Computed values

Q: What does r²SCAN give for AuTaS2 [No. 187]?
A: The density is 9.88 g/cm³, the energy above competing phases is 2 meV/atom, the cohesive energy is 5.22 eV/atom and the states at Fermi level is 0.09 per eV per atom.

Task: estimate the GGA-PBEsol result for a (123) slab of CdIn16Ge7Te32 [No. 82] (remark: perhaps lowered by a distortion).
Answer: surface energy 0.26 J/m2

Task: estimate the HSE result for Ba5InIr4O18 [No. 1].
Answer: calculated band gap 1.56 eV

Task: estimate the HSE06+D3 result for AgIn2AsSe2 [No. 119].
Answer: net magnetic moment 0.00 μB/atom

Task: estimate the r²SCAN result for Zr2TiN [No. 71] (remark: −3.88 eV on another face).
Answer: adsorption energy of CO by r2SCAN -4.182 eV

Q: What does r2SCAN+rVV10 give for L12 scandium trialuminide [No. 221]?
A: The density is 3.08 g/cm³, the cohesive energy is 4.35 eV/atom and the states at Fermi level is 0.296 per eV per atom.
Measurements on it find a density of 3.032 g/cm³ (X-ray density).

Q: What does r²SCAN give for Ta2VB2 [No. 127]?
A: The formation energy is -0.82 eV/atom.

Task: estimate the r2SCAN+rVV10 result for Sb8Te3 [No. 166].
Answer: volume 31.6 Å³/atom

Task: estimate the r²SCAN result for a (011) slab of MnP-type rhodium monoarsenide.
Answer: adsorption energy of O by r2SCAN 1.52 eV, adsorption energy of C by r2SCAN 3.65 eV and adsorption energy of C less that of O by r2SCAN 2.121 eV

Q: What does r²SCAN give for Ti3ReRh2 [No. 123]?
A: The calculated band gap is 0.00 eV.

Task: estimate the the study of doping limits (r2SCAN, against HSE06's band edges) result for Zn2InSbO6 [No. 146].
Answer: n-type doping limit below the conduction-band bottom -0.32 eV and p-type doping limit above the valence-band top 1.98 eV

Task: estimate the G₀W₀@r2SCAN (with r2SCAN's spin-orbit coupling added) result for zirconium molybdate [No. 12].
Answer: calculated least direct gap by G0W0 with spin-orbit coupling 4.99 eV and calculated excess of the least direct gap over the band gap by G0W0 with spin-orbit coupling 0.14 eV

Task: estimate the r²SCAN result for Zr3TlC [No. 63].
Answer: volume 19.3 Å³/atom

Task: estimate the r²SCAN result for CaCu3Ga2Sb2O12 [No. 201].
Answer: volume 10.4 Å³/atom

Task: estimate the r²SCAN result for LiPt3B [No. 189].
Answer: density 14.54 g/cm³, energy above competing phases -63 meV/atom, cohesive energy 5.52 eV/atom and states at Fermi level 0.32 per eV per atom

Task: estimate the r²SCAN result for BaZnOS [P63mc].
Answer: bulk modulus 61 GPa

Q: What does r²SCAN give for zeta-MnZn13?
A: The largest atomic moment is 4.06 μB, the magnetisation is 0.00 T, the size of the spin polarisation at Fermi level is 0.00 % and the lead of parallel spins over the best other order is -39.7 meV per magnetic atom.

Q: What does the study of a defect (r2SCAN, against HSE06's band edges) give for Ni on Cu's site in Cu3VS4 [P-43m]?
A: The defect's formation energy in mid-gap, under the growth that favours it is 0.16 eV.

Q: What does r²SCAN give for HfCu2Al5 [No. 139]?
A: The root-mean-square Fermi velocity is 8.05 10⁵ m/s, the plasma frequency along a is 6.09 eV, the plasma frequency along b is 6.09 eV and the plasma frequency along c is 3.91 eV.

Q: What does r²SCAN give for perovskite strontium cerate (spin-unpolarized)?
A: The volume is 15.9 Å³/atom.

Task: estimate the HSE result for γ-Zn3(PO4)2 [P21/c].
Answer: calculated band gap 5.65 eV

Q: What does a hybrid's calculation of manganese's light (HSE06 ΔSCF on r2SCAN+U's structure, scaled to measurement) give for zinc hexafluorostannate [No. 148]?
A: The energy of Mn²⁺'s emission is 2.254 eV.

Task: estimate the r²SCAN result for Zr2IrGa8 [No. 123].
Answer: density 8.24 g/cm³, energy above competing phases 17 meV/atom, cohesive energy 4.24 eV/atom and states at Fermi level 0.35 per eV per atom

Task: estimate the r²SCAN result for Ca2Cu2Ag [No. 65].
Answer: formation energy -0.15 eV/atom

Task: estimate the r2SCAN+rVV10 result for a (130) slab of Tb6HgSe4 [No. 63].
Answer: surface energy 0.90 J/m2

Q: What does r²SCAN give for Pd3HgPbSe2 [No. 166]?
A: The bulk modulus is 70 GPa.

Q: What does HSE give for CaSmAlO4 [No. 107] (remark: 4f moments left out)?
A: The net magnetic moment is 0.00 μB/atom.

Task: estimate the r²SCAN result for a (11-21) slab of Zr3Ru3Ge2B [No. 189].
Answer: surface energy 1.98 J/m2

Task: estimate the r²SCAN result for Bi2SnSe4 [No. 166].
Answer: holes' distance to the next band at their edge 1.06 eV

Task: estimate the r2SCAN+rVV10 result for RbCuTe2 [No. 129].
Answer: calculated band gap 0.00 eV

Q: What does HSE give for Cu2ZnGeTeS3 [Cm]?
A: The calculated least direct gap is 1.13 eV and the calculated band gap with spin-orbit coupling is 1.10 eV.

Task: estimate the r²SCAN result for the (110) surface of cubic antiperovskite Ba3SbN [Pm-3m].
Answer: surface energy 0.43 J/m2